Bi2CoO3(SO4) (Pbcm): theory against experiment

### Volume
| source | value | notes |
|---|---|---|
| r²SCAN+U+rVV10 | 13.58 Å³/atom | calculated |
| experiment | 13.82 Å³/atom | diffraction |